Computed values

[DFT-HSE06] lead titanium ruthenium oxide (Pb₂TiRuO₆) in I4/m, uniaxial strain ε = +1.6% along [001]: largest local magnetic moment (spin contribution) = 1.144 μB
[DFT-PBEsol] ZrSiC₂ in P6₃mc, +1.2% equibiaxial strain in (0001): hole effective mass m_h* harmonically averaged over directions = 0.771 m₀, strain-induced change in total energy = 3.501 meV atom⁻¹, mean in-plane stress σ_∥ (positive = tensile) = 3.750 GPa
[DFT-PBEsol] ordered In₀.₅Ga₀.₅As in P3m1: G_VRH = 31.00 GPa, Young's modulus E in the Hill approximation = 79.39 GPa, elastic constant C11 = 102.8 GPa, elastic constant C12 = 42.71 GPa, elastic constant C13 = 30.74 GPa, elastic constant C33 = 129.1 GPa
[HSE06@PBE] wurtzite MgTe in P63mc, at 2 GPa: computed lowest direct band-gap energy E_dir = 3.539 eV [expt.: MgTe (β, wurtzite, P63mc) at ambient pressure: band gap = 3.49 eV (direct)]
[CHGNet 0.3.0 (machine-learned potential)] ordered Ta₂Mo₀.₅W₀.₅Co in P4/mmm, +0.75% equibiaxial strain in (110): strain-induced change in total energy = 0.648 meV atom⁻¹, mean in-plane stress σ_∥ (positive = tensile) = 0.838 GPa
[DFT-r2SCAN] FeF₂ (iron(II) fluoride) in P4₂/mnm: incompressibility = 113 GPa [expt.: bulk modulus = 103.7 GPa (298 K, from measured elastic constants)]
[DFT-PBEsol] ordered In₀.₅Al₀.₅P₀.₅Sb₀.₅ in R3m, under 3 GPa pressure: elastic constant C33 = 126.7 GPa, elastic constant C44 = 24.63 GPa, Poisson's ratio from the Hill-averaged bulk and shear moduli = 0.320, speed of sound (longitudinal, polycrystalline) = 4.865 km/s, transverse elastic wave velocity in the polycrystal = 2.501 km/s, Debye temperature from elastic wave velocities = 281.5 K
[DFT (LDA)] B1 aluminum nitride: mean atomic volume = 8.0 Å3/atom [expt.: AlN (P63mc): volume = 10.43 Å³/atom (diffraction)]
[DFT-PBE] Ta2FeB2 in P4/mbm: computed lowest unoccupied minus highest occupied band energy on the Brillouin-zone sampling grid (can exceed the band gap, 0 if smaller than 0.1 eV) = 0.00 eV
[SevenNet-0 (machine-learned potential)] La3FeAl2O9 in P4/mmm: mean atomic volume = 11.5 Å3/atom
[DFT-PBE] hafnium cobalt silicide (Hf₃Co₂Si₃) in Cmcm, +2% equibiaxial strain in (001): lattice constant a = 3.909 Å, lattice constant b = 10.17 Å, c-axis lattice parameter = 12.65 Å, crystal density = 9.743 g/cc, average nearest-neighbor distance = 2.475 Å, minimum distance from Si to its nearest neighbors = 2.302 Å
[PET-MAD-S 1.6 (machine-learned potential)] trigonal Se in P3121: mean atomic volume = 31.2 Å3/atom [expt.: volume = 27.26 Å³/atom (diffraction)]
[rev-vdW-DF2] ordered GeS₀.₁₂₅Se₀.₆₂₅Te₀.₂₅ in Pm: mean atomic volume = 24.4 Å3/atom
[HSE06@PBE] Rb₂TeO₃ (rubidium tellurite) in C2/m, +2% equibiaxial strain in (010): computed bandgap = 4.85 eV
[HSE06@PBE] Sb2Te3, sheet: ionization energy = 5.22 eV
[DFT-PBE] CuInPCl in P-6m2: D(E) averaged from about 0.2 eV below to about 0.2 eV above E_F = 0.569 states/eV per atom, mean carrier speed at the Fermi energy = 4.388 10⁵ m/s
[DFT-PBEsol] Sc3InAl2N6 in Cm, -1.5% biaxial strain in the (001) plane: strain-induced change in total energy = 7.710 meV atom⁻¹, mean in-plane stress σ_∥ (positive = tensile) = -8.072 GPa
[SevenNet-0 (machine-learned potential)] T1-phase NaNbO3 in Cmcm, -4.5% biaxial strain in the (001) plane: strain-induced change in total energy = 39.95 meV atom⁻¹, mean in-plane stress σ_∥ (positive = tensile) = -12.23 GPa
[DFT-PBEsol] tetragonal hafnium oxide, +2% uniaxial deformation along [001], cell otherwise fixed: strain-induced change in total energy = 3.916 meV atom⁻¹, uniaxial stress σ (positive in tension) = 6.044 GPa
[rev-vdW-DF2] AsI3 in R-3, +2% uniaxial strain along [1-100]: mean atomic volume = 37.2 Å3/atom [expt.: unstrained AsI3 (R-3): volume = 40.19 Å³/atom (diffraction)]
[DFT-PBEsol] ZrTa2 in I4/mmm: D(E) averaged from about 0.2 eV below to about 0.2 eV above E_F = 1.281 states/eV per atom
[DFT-PBE] rutile titanium dioxide (remark: without LO-TO splitting): highest phonon wavenumber at q = 0 (without LO–TO splitting) = 771 cm^-1 [expt.: highest zone-centre phonon = 826 cm⁻¹ (rutile, single crystal, B2g mode)]
[DFT-PBE] manganese zinc carbide (Mn₃Zn₂C) in P4₁32: ΔH_f = -0.05 eV per atom
[MACE-MPA-0+D3(BJ) (machine-learned potential)] ordered W₀.₇₅Mo₀.₂₅S₁.₅Se₀.₅ in P3m1, uniaxial strain ε = -1.5% along [11-20]: strain-induced change in total energy = 3.149 meV atom⁻¹, uniaxial stress σ (positive in tension) = -3.676 GPa